Formula & Symmetry & System & experimental value & Theory & Theoretical energy gap [eV] \\
\hline
tetragonal CuMgInTe3 & I-42d & - & - & DFT-HSE06 & 1.46 \\
Lu2Zr2O7 & C2/m & - & - & G0W0 with spin-orbit coupling & 6.14 \\
rhombohedral In6MoO12 & R-3 & - & - & DFT-r2SCAN & 2.72 \\
trigonal SnO2 & P-3m1 & - & SnO2 (P42/mnm): band gap = 3.47 eV (298 K) & DFT-HSE06 & 3.62 \\
rhombohedral Ac2Ga2Te & R-3m & - & - & DFT-HSE06 & 0.00 \\
LiSr4CuO4(CO3)2 & I-42m & - & - & DFT-HSE06 & 2.80 \\
cubic perovskite KMgH3 & - & - & - & DD-r²SCANH & 5.07 \\
rhombohedral Te4O9 & R-3 & - & - & DFT-HSE06 & 3.61 \\
tetragonal Pd2NbAl & P4/mmm & - & - & DFT-r2SCAN & 0.00 \\
orthorhombic GdSn & Cmcm & - & - & DFT-r2SCAN & 0.00 \\
monoclinic Li2ZnSnSe4 & Pc & - & band gap = 2.0 eV (monoclinic) & DFT-HSE06 & 2.58 \\
K2BaO2 & P-3m1 & start: r²SCAN & - & GW (G0W0@r²SCAN) & 4.22 \\
tetragonal BaHfN2 & P4/nmm & - & band gap = 2.17 eV (polycrystal, optical absorption edge) & DD-r²SCANH with spin-orbit coupling & 2.57 \\
trigonal Ba3MnTa2O9 & P-3m1 & - & - & DFT-r2SCAN & 1.91 \\
orthorhombic MnVO4 & Imma & - & - & DFT-HSE06 & 3.26 \\
orthorhombic BaCaO2 & Pnma & - & - & DD-RSH-CAM with spin-orbit coupling & 5.66 \\
monoclinic Li4VO4F & Cc & - & - & DFT-HSE06 & 5.73 \\
BaPdS2 & Cmcm & - & - & DFT-HSE06 & 1.50 \\
orthorhombic CaFeOSe & Pnma & - & optical gap = 1.83 eV (taking the gap as indirect, at room temperature, by optical absorption, on a single crystal) & r²SCANh & 2.63 \\
Ca2Ge2As3P & C2 & - & - & DFT-HSE06 & 1.17 \\
rhombohedral Sn3As2Te2S4 & R-3m & - & - & DFT-HSE06 & 0.23 \\
tetragonal PbC4O4 & I4/mcm & - & - & DD-RSH-CAM with spin-orbit coupling & 3.47 \\
calcio-olivine (Ca2SiO4) & - & - & - & evGW0 & 7.60 \\
cubic Sr3Ir4Ga4 & I-43m & - & - & DFT-r2SCAN & 0.00 \\
tetragonal AgZn2AlTe4 & I-42m & - & - & DFT-HSE06 & 2.08 \\
La5Ni2Cu5 & C2/m & - & - & DFT-r2SCAN & 0.00 \\
tetragonal Cd2SiS4 & I-4 & - & - & DFT-HSE06 & 3.07 \\
rhombohedral ScCr(BO3)2 & R-3 & - & - & DFT-HSE06 & 4.59 \\
orthorhombic Sr3Zn2Ga3 & Cmcm & - & - & DFT-r2SCAN & 0.00 \\
rhombohedral CdSnO3 & - & - & band gap = 3.07 eV (ilmenite) & DD-r²SCANH with spin-orbit coupling & 3.74 \\
trigonal NiAs2O6 & P-31m & - & - & DFT-HSE06 & 4.62 \\
monoclinic InAl3N4 & Cm & - & - & DFT-HSE06 & 3.57 \\